formula  space group  system  theory  remark  result  observed
PZT 50/50 (Pb2ZrTiO6)  #8  neutral vacant Zr site, supercell size: 40 atoms, reference: pure elements  HSE06  -  formation energy 14.57 eV  -
TiCo2Ga3  #63  -  MACE-MPA-0 (machine-learned potential)  -  average volume per atom 14.0 Å³ per atom  -
Sc4In2AlN7  #44  neutral vacant N site (site 2 of 7), 28-atom supercell  TPSSh  doubtful: the moment doesn't fit the electron count, so bands are partly filled on this k-mesh  calculated maximum gap around the Fermi energy 1.010 eV; calculated E_gap (HOMO-LUMO) 0.000 eV; total spin magnetic moment of the cell 0.851 Bohr magnetons; maximum site-projected spin moment 0.138 Bohr magnetons  -
zircon-type lutetium orthovanadate  #141  In-for-Lu substitution, substitution level 1/6  r2SCAN+D3(BJ)-ATM  -  calculated maximum gap around the Fermi energy 3.353 eV; calculated E_gap (HOMO-LUMO) 3.353 eV  undoped LuVO4 (I41/amd): band gap 3.8 eV (single crystal)
PtNiAl2  #225  -  vdW-DF-cx  -  calculated band gap 0.00 eV  -
MgO2  Pa-3  Co substituting for Mg, 1 in 16  HLE17  -  total spin magnetic moment of the cell 3.02 Bohr magnetons; maximum site-projected spin moment 2.609 Bohr magnetons  -
(110)-oriented WIr surface  #123  thickness t = 7.8 Å  r2SCAN  -  DOS within ~0.2 eV of EF 0.885 states/eV per atom  -
MoN  P3m1  Nb substituting for Mo, 1 in 18  PBEsol  -  substitutional energy -1.69 eV  -
CaAl2Te4  #66  Bi-for-Te substitution (site 2 of 2), substitution level 1/16  HSE06  doubtful  calculated maximum gap around the Fermi energy 0.761 eV  -
(11-20)-oriented TiTaCN surface  #160  thickness t = 9.2 Å  BEEF-vdW  -  WF 3.85 eV  -
(001)-oriented Sc2Mo2C3 surface  #12  thickness t = 15.5 Å  LDA  -  WF 3.85 eV  -
titanium disulfide (TiS2)  #186  -  rVV10  -  formation energy -1.44 eV/atom  TiS2 (hexagonal, P-3m1): formation enthalpy -407.1 kJ/mol (298 K)
(100)-oriented SrSnS2 surface  #11  thickness t = 8.4 Å  r2SCAN+D3(BJ)-ATM  -  E_surf 0.53 J m-2  -
SbSe2  C2/m  sheet, 1 layer  LDA+SOC  -  E_vac − E_VBM 5.25 eV  -
(010)-oriented Sc3GaN4 surface  #12  thickness t = 4.7 Å  r2SCAN  -  E_vac − E_VBM 3.70 eV  -
(100)-oriented Hf2Rh2Au surface  #127  thickness t = 11.0 Å  BEEF-vdW  doubtful  DOS within ~0.2 eV of EF 0.549 states/eV per atom  -
(010)-oriented CsThS2F surface  #11  thickness t = 4.2 Å  v2-sregTM  -  calculated minimum direct band gap 2.798 eV  -
HfTi3V6Mo4  Cm  -  HSE06  doubtful: the reference from which the result counts may be unsound  alloy formation enthalpy from the R-3m parent compounds Ti2V3Mo2 and Hf2V3Mo2 5.243 meV atom⁻¹  -
2H-tungsten ditelluride  #194  Na-for-W substitution, substitution level 1/8  r2SCAN+rVV10  -  substitutional energy 1.72 eV  -
(11-20)-oriented TiPdGe surface  #187  thickness t = 8.5 Å  PBEsol  -  WF 4.47 eV  -
CsSrSb  #129  -  PBEsol  -  average volume per atom 46.1 Å³ per atom  -
(001)-oriented FeCo4Ni7 surface  #2  thickness t = 18.0 Å  r2SCAN  -  WF 4.96 eV  -
Sc2CrSbO8  Cmmm  neutral Sb-on-Sc antisite, 24-atom cell  DSH  -  calculated E_gap (HOMO-LUMO) 2.632 eV; total spin magnetic moment of the cell 4 Bohr magnetons; maximum site-projected spin moment 2.312 Bohr magnetons  -
Sr2CaMoO6  P21/c  V substituting for Mo, 1 in 4  vdW-DF2  -  calculated maximum gap around the Fermi energy 2.010 eV; calculated E_gap (HOMO-LUMO) 0.091 eV  undoped Sr2CaMoO6 (P21/c): optical gap 2.7 eV (at room temperature, from the onset of optical absorption)